First-principles data

PBE0@PBE gives ordered Al0.75In0.25N (space group Pm-3m) a calculated smallest direct gap of 5.420 eV.
HSE06@PBE predicts that ordered Ge1.5Si1.5N4 (space group C2) has a calculated smallest direct gap of 4.615 eV.
r2SCAN0 predicts that AlBNAs (space group P-6m2) (remark: doubtful: the k-mesh, or the interpolation on it, may be too coarse) has a calculated smallest direct gap of 1.832 eV.
r²SCAN predicts that ordered Hf0.5Zr0.5Se2 (space group Pc) has a calculated smallest direct gap of 1.027 eV.
PBE predicts that GeF2 (space group P212121) has a calculated smallest direct gap of 4.412 eV.
PBE0@PBE predicts that Zn8S2Se3Te3 (space group Pm) (under biaxial strain of -1.5% in the (001) plane) has a calculated smallest direct gap of 1.977 eV.
PBE gives trigonal YOF (+2.4% (0001) biaxial strain, out-of-plane dimension fixed) a calculated smallest direct gap of 4.931 eV. When unstrained YOF (R-3m) is measured, the band gap is 7.2 eV (powder).
HSE06 gives Y3ScIn2N6 (space group Pmmm) (+2% biaxial strain in the (001) plane) a calculated smallest direct gap of 1.188 eV.
PBEsol gives InSbNi2O6 (space group R3) (remark: doubtful: the gap is so narrow that the bands may be crossed or inverted) a calculated smallest direct gap of 0.203 eV.
PW91 gives LaYAl2O6 (space group R32) a calculated smallest direct gap of 4.596 eV.
B3LYP predicts that ordered Ga0.5Al0.5N (space group P3m1) (pressure: 0.5 GPa) has a calculated smallest direct gap of 4.402 eV.
GW (G0W0 from PBE) gives rock-salt BN a calculated smallest direct gap of 6.706 eV. Measurements on BN (hexagonal (h-BN), P63/mmc) find a smallest direct gap of 6.45 eV (film, doped, 300 K, photocurrent excitation spectroscopy).
HSE03 predicts that ZrSSe (space group P3m1) has a calculated smallest direct gap of 1.292 eV.
HSE06@PBE gives GaAl2N3 (space group Cm) (ε_[100] = +1%, uniaxial) a calculated smallest direct gap of 4.393 eV. Measurements on GaAl2N3 (alloy, P63mc) find a band gap of 4.87 eV (film, optical transmittance and reflectance).
BLYP+D3(BJ) gives B2NP (space group P-6m2) (pressure: 3 GPa) a calculated smallest direct gap of 0.500 eV.
PBEsol0 predicts that NaYAsBr (space group R3m) (at 6 GPa) has a calculated smallest direct gap of 3.184 eV.
PBEsol gives ordered Ge0.2Si0.8C (space group Cm) a calculated smallest direct gap of 1.923 eV.
HSE06@PBE predicts that K2TaNbO6 (space group P4/mmm) has a calculated smallest direct gap of 3.850 eV.
HSE06@PBE gives Mg2GeSiN4 (space group P21) a calculated smallest direct gap of 4.971 eV.
revTPSS predicts that ScY2AlN4 (space group P-42m) has a calculated smallest direct gap of 0.812 eV.
HSE06@PBE predicts that BaSrZr2O6 (space group P4/mmm) (ε_[001] = +2.4%, uniaxial) has a calculated smallest direct gap of 5.065 eV.
AM05 predicts that ordered Hg0.375Zn0.625S (space group P3m1) (under biaxial strain of +3% in the (0001) plane) has a calculated smallest direct gap of 0.744 eV.
PBE0@PBE gives ordered Cd0.5Zn0.5S (space group P3m1) a calculated smallest direct gap of 2.913 eV.
PBE gives CsSrBr3 (space group P1) a calculated smallest direct gap of 4.391 eV.
HSE06 predicts that Cs2CdPbF6 (space group Fm-3m) has a calculated smallest direct gap of 5.930 eV.
HSE06@PBE predicts that ordered MoS1.5Se0.5 (space group P3m1) (uniaxial ε_[11-20] = +1%, ε_⊥ = 0) has a calculated smallest direct gap of 1.882 eV.
HSE06 predicts that Hf3SiO8 (space group C2/m) has a calculated smallest direct gap of 4.373 eV.
PBEsol0 gives 1T-HfSe2 (space group P-3m1) (uniaxial ε_[11-20] = -1.5%, ε_⊥ = 0) a calculated smallest direct gap of 2.700 eV. In experiments on unstrained HfSe2 (1T, P-3m1), the smallest direct gap is 2.02 eV (reflectivity).
GW (G0W0 from LDA) gives tetragonal perovskite BaTiO3 a calculated smallest direct gap of 3.820 eV. Experiment gives it a smallest direct gap of 3.05 eV (tetragonal, single crystal, 298 K, from k^2 extrapolation, optical absorption edge).
HSE06@PBE gives Sr2HfSnO6 (space group C2/m) (pressure: 3 GPa) a calculated smallest direct gap of 5.851 eV.
LDA gives SnSi2Ge3 (space group Imm2) (ε_[010] = -3%, uniaxial) (remark: doubtful: the gap is so narrow that the bands may be crossed or inverted) a calculated smallest direct gap of 0.482 eV.
HSE06@PBE gives LaBiAl2O6 (space group R32) (under biaxial strain of +2% in the (0001) plane) a calculated smallest direct gap of 3.829 eV.